DFT results

When RhTeCl (space group C2/m) (+1.2% shear strain between [001] and [010]) is calculated with HSE06+D3, the calculated lowest direct bandgap is 1.790 eV, the hole effective mass (harmonic mean over directions) is 1.458 m_0, the strain energy per atom is 0.339 meV/atom and the shearing stress is 0.385 GPa. Experimentally, unstrained RhTeCl (C2/m) has a band gap of 0.7 eV (295 K, transmission EELS excitation onset). We ran PBE0 on NaGaTe₂ (space group P4̄m2) (-0.5% biaxial strain in the (001) plane) and found that its calculated lowest direct bandgap is 1.879 eV and its median photon energy of the optical transitions is 5.982 eV. We ran PET-MAD-S 1.6 (machine-learned potential) on Pt₂Zn₄GaSi (space group P6̄) and found that its volume per atom is 15.3 A^3/atom. We ran MACE-MPA-0 (machine-learned potential) on LiSr₄TaNb₂O₁₂ (space group I4/mmm) and found that its E_form is -2.96 eV/atom. When VCo₅Cu₂ (space group I4/mmm) is calculated with SevenNet-0 (machine-learned potential), the single-crystal elastic constant C44 is 65.53 GPa, the ν (Hill average) is 0.364, the polycrystalline longitudinal sound velocity is 5.212 km s⁻¹, the transverse acoustic velocity vT in polycrystalline form is 2.412 km s⁻¹ and the Debye temperature from elastic constants is 360.1 K. When TaCu (space group Cmcm) is calculated with r²SCAN, the bulk modulus K is 187 GPa. When LiCrS₂ (space group P3̄m1) (on the lattice of LiCrSe2) is calculated with WC, the largest atomic spin magnetic moment is 2.777 μ_B, the magnetocrystalline anisotropy energy E_MCA (positive favors an easy axis) is 0.012 meV/atom, the MAE density (easy axis if positive) is 0.110 MJ/m³ and the orbital magnetic moment of the most magnetic element is -0.031 μ_B. Experiment gives unstrained LiCrS2 (P-3m1) an ordered moment of 2.26 μB (for Cr, powder neutron diffraction). We ran r²SCAN on L12 PtNi₃ (space group Pm3̄m) (+1.2% shear strain between [110] and [001]) (remark: doubtful: the cells may be in different spin or electronic states, so their differences needn't come from the stated change) and found that its DOS within ~0.2 eV of EF is 1.206 states/eV per atom, its mean Fermi speed is 2.970 10⁵ m/s, its spin polarization near the Fermi level is -74.18 %, its strain energy per atom is 0.116 meV/atom and its shearing stress is 1.220 GPa. We ran r²SCAN+rVV10 on HfSSe (space group P63mc) and found that its calculated lowest direct bandgap is 1.904 eV. When Na₂SrCdSb₂ (space group P4̄m2) is calculated with GGA-PBEsol, the volume per atom is 31.5 A^3/atom. We ran r²SCAN on IrNiAg₃Ru₂ (space group Cm) and found that its E_form is 0.47 eV/atom. When Ag2InGaS4 (space group I-42m) is calculated with r²SCAN, the volumetric mass density is 4.784 g/cm³, the ⟨dNN⟩ is 2.383 Å, the cell parameter a is 5.499 Å, the c lattice constant is 12.13 Å and the average nearest-neighbor distance at the 4-coordinate Ag site is 2.546 Å.